HSE06+D3 gives vanadium pentafluoride (VF₅) (space group P4/n) (under 6 GPa pressure) a volume of 11.3 Å³/atom. Measurements on VF5 (Pnma) at ambient pressure find a volume of 14.16 Å³/atom (diffraction). SG4 gives BaCo₂Si₂ (space group I4/mmm) a density of states within about 0.2 eV of the Fermi energy of 0.377 states/eV per atom. GGA-PBEsol predicts that B19 WIr ((001) in-plane biaxial strain of -0.8%) has a volume of 14.6 Å³/atom. Experiment gives unstrained WIr (Pmma) a volume of 14.78 Å³/atom (diffraction). GGA-PBEsol predicts that BeCdZnTe₂Se (space group C2) has an electron effective mass of 0.12 m₀. r2SCAN meta-GGA predicts that ordered Hg₀.₅Zn₀.₅S₀.₂₅Se₀.₇₅ (space group R3m) has a density of 6.618 g/cm³, a mean nearest-neighbour (NN) spacing of 2.500 Å, a lattice constant a of 4.111 Å, a c-axis length of 41.20 Å and a mean bond length between the Hg site and its 4 nearest neighbours of 2.620 Å. PBEsol+DMFT predicts that TaRhPtPd (space group I4̄m2) has a largest local d moment surviving at long times in the paramagnet of 0.063 Bohr magnetons, a largest instantaneous d-electron local moment of 1.229 Bohr magnetons and a quasiparticle mass renormalisation of 1.056. GGA-PBEsol gives ordered LiSn₀.₅Ge₀.₅Se₁.₅S₀.₅ (space group Cm) (remark: doubtful: the cell and its end members may not have kept one structure) an alloy formation enthalpy from the Cm parent compounds Li₂SnGeS₄ and Li₂SnGeSe₄ of -1.152 meV/atom. HSE06 hybrid DFT gives MoSi (space group P213) (on the lattice of VSi) a computed band gap of 0.00 eV. r2SCAN meta-GGA gives HfScAg₈ (space group P4/m) a lowest zone-centre optic mode frequency (negative when imaginary) of 80.23 cm^-1. HSE06 hybrid DFT predicts that Ba8Sb3P (space group Amm2) (remark: doubtful: the cell and its end members may not have kept one structure) has an alloy formation enthalpy from the I4/mmm parent compounds Ba₂Sb and Ba₂P of 14.28 meV/atom. r2SCAN meta-GGA gives ordered CaCd₀.₅Zn₀.₅Se₂ (space group Amm2) a static dielectric constant κ of 8.2. HSE06 hybrid DFT gives HfZrTi2Ni4Ge4 (space group Pm) a lowest zone-centre optic mode frequency (negative when imaginary) of 114.0 cm^-1.